First-principles data

beta-trisilicon tetranitride, -1% uniaxial strain along [0001] | PET-OMat-S (machine-learned potential) | mean atomic volume: 10.5 Å3/atom [experiment: unstrained Si3N4 (P63/m): volume 10.42 Å³/atom (diffraction)]
V4CrMn in P4/mmm | DFT (LDA) | mean atomic volume: 11.8 Å3/atom
monoclinic Zn5CdSTe2Se3 in Cm, No. 8 | PET-OMAD-S (machine-learned potential) | mean atomic volume: 24.5 Å3/atom
tetragonal Cr2LaSi2C in P4/mmm, No. 123, +1% uniaxial strain along [001] | SevenNet-0 (machine-learned potential) | mean atomic volume: 14.7 Å3/atom
monoclinic sodium lithium strontium bromide NaLiSrBr4 in Cm, No. 8, at 1 GPa | DFT-PBEsol | mean atomic volume: 28.4 Å3/atom
CoSb2-type iridium dinitride, +1.2% uniaxial strain along [010] | DFT-PBEsol | mean atomic volume: 9.1 Å3/atom
Zr3Nb3C4 in C2 | DFT-HSE06 | mean atomic volume: 13.9 Å3/atom
cubic intermetallic PtNi3Al4 in Im-3m, No. 229 | DFT-HSE06 | mean atomic volume: 12.5 Å3/atom
orthorhombic barium gold silver arsenide Ba2AuAgAs2 in Amm2, No. 38 | DFT (LDA) | mean atomic volume: 25.9 Å3/atom
tetragonal BeGeAs2 in I-42d, No. 122 | DFT-HSE06 | mean atomic volume: 19.7 Å3/atom
cubic barium arsenide Ba2As in Fm-3m, No. 225 | PET-OMat-S (machine-learned potential) | mean atomic volume: 40.9 Å3/atom [experiment: Ba2As (I4/mmm): volume 38.07 Å³/atom (diffraction)]
orthorhombic barium strontium cadmium fluoride BaSrCdF6 in Imm2, No. 44 | BLYP | mean atomic volume: 17.4 Å3/atom
orthorhombic Mn2LaGe2N in Cmmm, No. 65, -2% biaxial strain in the (001) plane | DFT-HSE06 | mean atomic volume: 16.5 Å3/atom
rhombohedral actinium scandium fluoride AcScF6 in R-3m, No. 166, at 8 GPa | optB86b-vdW | mean atomic volume: 12.8 Å3/atom
chalcopyrite magnesium germanium diarsenide | DFT-r2SCAN | mean atomic volume: 24.7 Å3/atom
monoclinic magnesium cadmium zinc selenide MgCdZnSe3 in Cm, No. 8 | SCAN+rVV10 | mean atomic volume: 25.4 Å3/atom
trigonal cesium indium cadmium bromide CsInCdBr6 in P312, No. 149 | DFT-PBEsol | mean atomic volume: 38.4 Å3/atom
beta-Ni4Mo, -3% biaxial strain in the (001) plane | DFT-HSE06 | mean atomic volume: 11.0 Å3/atom [experiment: unstrained Ni4Mo (I4/m): volume 11.66 Å³/atom (diffraction)]
tetragonal B3N2P in I-4m2, No. 119, at 5 GPa | DFT-r2SCAN | mean atomic volume: 7.5 Å3/atom
HfCuGa5 in P4/mmm | WC | mean atomic volume: 16.6 Å3/atom
tetragonal intermetallic Zr2Ta2Au in I4/mmm, No. 139 | DFT (LDA) | mean atomic volume: 18.7 Å3/atom
cubic cesium metatantalate | SevenNet-0 (machine-learned potential) | mean atomic volume: 14.2 Å3/atom
cubic intermetallic MgHfAg2 in Fm-3m, No. 225 | DFT-HSE06 | mean atomic volume: 18.7 Å3/atom
rhombohedral intermetallic Ta2CoAl3 in R-3m, No. 166, at 2.5 GPa | MACE-MPA-0 (machine-learned potential) | mean atomic volume: 14.6 Å3/atom